First-principles data

Rh3Co4Ni (space group Pm) (strained +6.75% in shear between [100] and [010]) was studied in r²SCAN, where its DOS within ~0.2 eV of EF equals 0.910 states/eV per atom, its spin polarization around the Fermi energy equals -47.36 % and its largest single-site spin moment (m_max) equals 2.099 μB.

KRb3Li4Te4 (space group I4mm) (under biaxial strain of -1.5% in the (001) plane, other dimensions fixed) was studied in LDA, where its calculated bandgap energy equals 2.44 eV.

FeCo5Pd (space group R3m) was studied in PET-OMat-S (machine-learned potential) (remark: without LO-TO splitting), where its highest phonon wavenumber at q = 0 (without LO–TO splitting) equals 264 cm-1.

high-temperature tetragonal La2NiO4 (under biaxial strain of -1% in the (001) plane) was studied in r²SCAN, where its DOS within ~0.2 eV of EF equals 0.061 states/eV per atom, its spin polarization around the Fermi energy equals 6.32 %, its largest single-site spin moment (m_max) equals 1.640 μB, its elastic strain energy equals 2.359 meV atom⁻¹ and its average in-plane stress (tensile positive) equals -2.499 GPa. In the lab, unstrained La2NiO4 (P42/ncm) shows an ordered moment of 1.7 μB (for Ni, roughly).

Within GW (G0W0 from PBE), InAlSbAs (space group Pmm2) is found to have a calculated bandgap energy of 0.67 eV.

VCo5Ga6 (space group Immm) was studied in SOGGA, where its DOS within ~0.4 eV of EF equals 0.670 states/eV per atom, its spin polarization around the Fermi energy equals 6.25 % and its largest single-site spin moment (m_max) equals 1.508 μB.

Within HSE12s, CuSn2 (space group Fm-3m) (remark: doubtful) is found to have a DOS within ~0.2 eV of EF of 0.452 states/eV per atom and an avg. Fermi velocity vF of 12.01 10⁵ m/s.

Within evGW@r²SCAN, silver thiophosphate (space group I-42m) (under biaxial strain of -1% in the (001) plane) is found to have a calculated bandgap energy of 2.41 eV. When unstrained Ag3PS4 (Pmn21) is measured, the band gap is 2.43 eV (powder, diffuse reflectance).